Calculated properties

HSE run on B2 TiRu in Pm-3m, -1% uniaxial strain along [111] finished: calculated bandgap energy = 0.00 eV [observed: unstrained TiRu (B2, Pm-3m): band gap = 0 eV (a metal, no gap)]
r²SCAN run on Au1 Bi1 Cs2 in Cmcm finished: m_e* = 0.23 m0
rSCAN run on C14H16N2O6 in P-1, at 4 GPa (remark: doubtful) finished: m_h* (harmonic average over directions) = 2.428 m0
r²SCAN run on Cd1 Cu1 Se4 Ti1 in I-4 finished: ΔH_f = -0.65 eV/atom
PET-OMat-S (machine-learned potential) run on Cd1 F6 Mo1 in P63/mmc finished: average volume per atom = 16.5 Å^3/atom
GGA-PBEsol run on Bi1 S2 Sn1 Y4 in P2/m finished: lowest zone-centre optic mode frequency (negative when imaginary) = 64.70 1/cm
QSGW run on xenon in Im-3m, at 1 GPa finished: calculated E_g^dir = 9.938 eV, median optical transition energy = 13.54 eV [observed: Xe (Fm-3m) at ambient pressure: band gap = 9.3 eV (exciton series limit in absorption and reflection)]
r²SCAN run on O8 Si3 Ti1 in P2/m, +1.5% biaxial strain in the (001) plane, other dimensions held finished: m_h* (harmonic average over directions) = 1.542 m0, elastic strain energy = 7.659 meV/atom, average in-plane stress (tensile positive) = 10.09 GPa
HSE06+D3 run on silicon chloride trifluoride in Cmc21, at 4 GPa finished: average volume per atom = 15.0 Å^3/atom
HSE03 run on S1 Te1 Ti1 in P3m1, +3.6% biaxial strain in the (0001) plane, other dimensions held (remark: doubtful: the gap is so narrow that the bands may be crossed or inverted) finished: calculated E_g^dir = 0.340 eV
r²SCAN run on Au2InSn in Cm finished: calculated bandgap energy = 0.00 eV
GW (G0W0@PBE) run on Cs3Cl2Br in P-6m2 finished: calculated E_g^dir = 6.899 eV
BEEF-vdW run on Pd1 Pt2 Se6 in P-31m finished: average volume per atom = 22.0 Å^3/atom
HISS run on CaMg6Lu in P-6m2 finished: near-Fermi-level density of states (DOS, window half-width ≈ 0.2 eV) = 0.597 states/eV per atom
MACE-MPA-0 (machine-learned potential) run on Ag1 Co1 Nb4 W2 in R-3m finished: shear modulus (VRH average) = 47.55 GPa, VRH-averaged elastic modulus E = 131.4 GPa, elastic stiffness constant C11 = 263.5 GPa, elastic stiffness constant C12 = 161.3 GPa, elastic stiffness constant C13 = 136.9 GPa, elastic stiffness constant C33 = 265.0 GPa
GGA-PBEsol run on Be3 S5 Se2 Zn4 in R3m, +2.25% shear strain between [1-100] and [0001] finished: m_h* (harmonic average over directions) = 0.476 m0, elastic strain energy = 0.985 meV/atom, shear stress τ = 0.786 GPa
r²SCAN run on NbRh5 in Cmmm finished: near-Fermi-level density of states (DOS, window half-width ≈ 0.2 eV) = 0.759 states/eV per atom
r²SCAN run on Mo1 Si4 Ti3 in Pmmm, -3% biaxial strain in the (001) plane finished: average volume per atom = 14.0 Å^3/atom
r²SCAN run on α-trizinc diphosphide, +2.4% uniaxial strain along [001] finished: m_e* = 0.31 m0
rev-vdW-DF2 run on Pb1 Se1 Sn1 Te1 in P63mc (remark: doubtful: the gap is so narrow that the bands may be inverted) finished: m_h* (harmonic average over directions) = 0.290 m0
r²SCAN run on K3SbBr6 in Fm-3m finished: calculated bandgap energy = 3.17 eV
MS0 run on Bi2 La2 Pt1 in P63/mmc (remark: doubtful: it includes the strain energy of another functional's geometry) finished: ΔH_f = -1.07 eV/atom
r²SCAN run on Cr3Si-type trimolybdenum silicide (remark: doubtful) finished: near-Fermi-level density of states (DOS, window half-width ≈ 0.2 eV) = 0.470 states/eV per atom
r²SCAN run on ordered Mg0.25Zn0.75Pt in I4/mmm finished: lattice parameter a = 4.066 Å, cell parameter along the c axis = 14.00 Å, calculated density = 14.36 g/cm^3, mean nearest-neighbor separation = 2.668 Å
MGGAC run on lithium metaarsenite in P4/nmm finished: energy at which optical absorption first reaches 10 per micrometre = 1.717 eV, reflectivity R(λ = 589 nm) = 22.21 %, index of refraction n for 589 nm light = 2.708, imaginary refractive index (589 nm) = 0.419, index of refraction n for 193 nm light = 1.403, imaginary refractive index (193 nm) = 1.133
r²SCAN run on Mg1 Ni2 Sb2 Zr1 in R3m finished: average volume per atom = 18.7 Å^3/atom
GGA-PBEsol run on Cu2 La1 Na1 P2 in P-3m1 finished: near-Fermi-level density of states (DOS, window half-width ≈ 0.2 eV) = 0.136 states/eV per atom
PET-OMat-S (machine-learned potential) run on Cu2 Hg1 S2 Se2 Sn1 in Fmm2 finished: average volume per atom = 23.6 Å^3/atom
r²SCAN0 run on thortveitite (Sc2Si2O7) in C2/m, at 3 GPa finished: calculated bandgap energy = 7.68 eV
mBEEF run on C7H5Br2NO2 in P-1, +2% uniaxial strain along [010] finished: calculated E_g^dir = 3.083 eV
PBEsol+SOC run on As1 Mn3 in P6322 (remark: not the ground state) finished: near-Fermi-level density of states (DOS, window half-width ≈ 0.2 eV) = 0.978 states/eV per atom, maximum local spin moment = 1.875 μB, maximum absolute local orbital moment = 0.010 μB
HSE run on V2GaC MAX phase, +1.2% biaxial strain in the (10-10) plane finished: average volume per atom = 11.8 Å^3/atom